First-principles data

VWCO (R3m); r2SCAN; resistivity times mean free path, ρλ (in the basal plane): 6.503 10⁻¹⁶ Ω m²
zinc-blende GaP (F-43m), +1% biaxial strain in the (001) plane, other dimensions held; HSE06@PBE; computed smallest direct gap: 2.562 eV [experimental value: unstrained GaP (F-43m): smallest direct gap = 2.9 eV (300 K)]
potassium cadmium antimonide (K$_4$CdSb$_2$) (R$\bar{3}$m); LAK; energy of formation: -0.54 eV per atom
Pd-Cu-Sn compound Pd$_3$Cu$_3$Sn$_2$ (P$\bar{6}$m2); PBEsol; energy of formation: -0.29 eV per atom
TaMo (Pm-3m); SCAN; density of states within about 0.4 eV of the Fermi level: 0.636 states/eV per atom
Ag (silver) (Fm$\bar{3}$m); PBEsol; volume: 16.7 Å³ per atom [experimental value: volume = 17.05 Å³/atom (293 K, diffraction)]
Ba2NH (R-3m), -0.5% biaxial strain in the (0001) plane; PBEsol; computed smallest direct gap: 1.268 eV
tungsten titanium nitride (WTiN) (Pmn2$_1$); PET-OMat-S (machine-learned potential); energy of formation: -0.86 eV per atom
cubic BAs (F-43m), +1.2% biaxial strain in the (110) plane; AM05; energy relative to the unstrained cell: 4.214 meV/atom; mean in-plane stress, positive in tension: 4.114 GPa
ordered W$_{0.6}$Mo$_{0.4}$ (I4/mmm); PBEsol; resistivity at 300 K: 5.8 μΩ cm
ordered In$_{0.5}$Ga$_{0.5}$Sb (P4/mmm); PBEsol (remark: doubtful); mean Fermi velocity: 8.763 10⁵ m/s
ordered NbAs$_{0.5}$P$_{0.5}$ (P$\bar{6}$m2); PET-MAD-S 1.6 (machine-learned potential); bulk modulus: 163 GPa
ordered ZnS$_{0.5}$Se$_{0.5}$ (P$\bar{4}$m2); PBEsol; lattice constant a: 3.883 Å; lattice constant c: 5.489 Å; density: 4.851 g/cm³; mean distance to the nearest neighbour: 2.357 Å; shortest distance from Zn to its first shell of neighbours: 2.336 Å; longest distance from Zn to its first shell of neighbours: 2.421 Å
HfZrTi2N4 (Cmmm); HSE06; computed band gap: 0.00 eV
titanium molybdenum carbide (TiMoC) (I4$_1$md); PBEsol; bulk modulus: 210 GPa
CuScAs2 (P4/nmm), fixed YCuAs2 cell; PBEsol; mean distance to the nearest neighbour: 2.672 Å; mean distance from the Sc site to its 12 nearest neighbours: 3.035 Å